Simulation summary

At the HSE06 level, the GaIn$_{2}$PSb$_{2}$(100) surface (I$\bar{4}$m2) (4.4-Å-thick slab) (remark: doubtful: it includes the strain energy of another functional's geometry) shows a surface formation energy of 0.40 J/m².
At the rev-vdW-DF2 level, 1T-SiTe2 (P-3m1) shows a DOS near E$_{F}$ (about ±0.4 eV) of 0.498 states/eV per atom.
According to r2SCAN, Sc4TiSb5 (I4/mmm) has a volume of 24.6 Å3/atom.
At the PBEsol level, the (11$\bar{2}$0) face of lead tin telluride PbSnTe$_{2}$ (R3m) (4.4-Å-thick slab) shows an ionisation energy of 4.78 eV.
At the PBEsol level, Pb substituting for Ag (site 2 of 4) in Ag7Cu2 (P-3m1) (1 in 28) shows a DOS near E$_{F}$ (about ±0.4 eV) of 0.293 states/eV per atom.
At the SOGGA level, MgZrPdIn (F-43m) shows a volume of 18.8 Å3/atom.
According to HSE06, the intermetallic Mg$_{4}$IrCu$_{2}$(0001) surface (R$\bar{3}$m) (7.0-Å-thick slab) has a DOS near E$_{F}$ (about ±0.2 eV) of 0.551 states/eV per atom.
According to MACE-MPA-0 (machine-learned potential), the silver indium selenide AgInSe$_{2}$ (P2$_{1}$) has a volume of 29.3 Å3/atom. Measurements on AgInSe2 (I-42d) find a volume of 27.27 Å³/atom (diffraction).